When rutile MgF2 (-4.5% uniaxial strain along [100]) is calculated with WC (remark: without LO-TO splitting), the highest phonon wavenumber at q = 0 (without LO–TO splitting) is 502 1/cm. In the lab, unstrained MgF2 (P42/mnm) shows a highest zone-centre phonon of 515 cm⁻¹ (polarized Raman scattering at room temperature).
We ran PBEsol on antifluorite K2Se (Fm-3m) (-1.5% biaxial strain in the (001) plane) (remark: without LO-TO splitting) and found that its highest phonon wavenumber at q = 0 (without LO–TO splitting) is 128 1/cm.
We ran PBEsol on Zn2SSe (P3m1, #156) (+3% biaxial strain in the (0001) plane, other dimensions held) (remark: without LO-TO splitting) and found that its highest phonon wavenumber at q = 0 (without LO–TO splitting) is 283 1/cm.
When ScTaC2 (R-3m, #166) (+1.6% biaxial strain in the (0001) plane) is calculated with PBEsol (remark: without LO-TO splitting), the highest phonon wavenumber at q = 0 (without LO–TO splitting) is 698 1/cm.